| compound | space group | case | method | remark | result | experiment |
|---|---|---|---|---|---|---|
| stannite Cu2ZnSnS4 | - | (110) biaxial strain, ε = +0.75% | DFT-PBEsol | - | average volume per atom 19.6 Å3/atom | unstrained Cu2ZnSnS4 (I-4): volume = 20.02 Å³/atom (293 K, diffraction) |
| CuSe | P42/mmc | - | DFT-PBE | - | average volume per atom 21.7 Å3/atom | CuSe (P63/mmc): volume = 19.31 Å³/atom (diffraction) |
| TiCo2Al | P4/mmm, tetragonal | -2.4% [001] uniaxial strain, lateral dimensions fixed | SevenNet-0 (machine-learned potential) | without LO-TO splitting | maximum zone-center phonon frequency (no LO-TO splitting) 350 cm⁻¹ | - |
| MoWCo4 | F-43m, cubic | - | DFT-r2SCAN | doubtful: it includes the strain energy of another functional's geometry | formation enthalpy 0.11 eV/atom | - |
| TiSnS4 | Imma, orthorhombic | - | MACE-MPA-0 (machine-learned potential) | - | bulk modulus K 46 GPa | - |
| Se | P3_121, trigonal | (0001) biaxial strain, ε = -2.4% | revPBE+D3(BJ) | - | min. optical phonon freq. at Γ (imag. as negative) 138.1 cm⁻¹ | - |
| PbTiN2 | R-3m, rhombohedral | in the unit cell of GeTiN2 | DFT-PBE | doubtful | density of states within about 0.2 eV of the Fermi energy 0.114 states/eV per atom | - |
| Fe2CoNiB4 | Pm, monoclinic | - | MACE-MPA-0 (machine-learned potential) | without LO-TO splitting | maximum zone-center phonon frequency (no LO-TO splitting) 715 cm⁻¹ | - |
| Zr3CoAl2B | Fd-3m | - | DFT-PBE | - | unit cell dimension a 12.29 Å | - |
| HfZrSe4 | I-4m2, tetragonal | -1.5% strain applied along the [001] axis | DFT-PBE | - | average volume per atom 26.7 Å3/atom | - |
| RuFe5Pt2 | Cmmm | - | DFT-PBE | - | formation enthalpy -0.02 eV/atom | - |
| Ta2Nb2VMoN6 | P-6, hexagonal | +2% strain applied along the [0001] axis | PET-OMAD-S (machine-learned potential) | - | energy relative to the unstrained structure 6.662 meV/atom; axial stress under uniaxial loading (tensile positive) 9.916 GPa | - |